First-principles data

Q: What does G0W0 from r2SCAN give for tetragonal thallium zinc gallium sulfide (Tl2Zn3Ga4S12) (I-4)?
A: The calculated QP gap at the G0W0 level is 2.60 eV.

Q: What does G0W0 from r2SCAN give for monoclinic B2SeS (P2/m)?
A: The calculated QP gap at the G0W0 level is 3.12 eV.

Q: What does G0W0 from r2SCAN give for PbZn2TiO6 (R3)?
A: The calculated QP gap at the G0W0 level is 2.65 eV.

Experimentally, Li2SnTeO6 (Pnn2) has a band gap of 4.0 eV.
Q: What does G0W0 from r2SCAN give for Li2SnTeO6 (Pnn2)?
A: The calculated QP gap at the G0W0 level is 5.12 eV.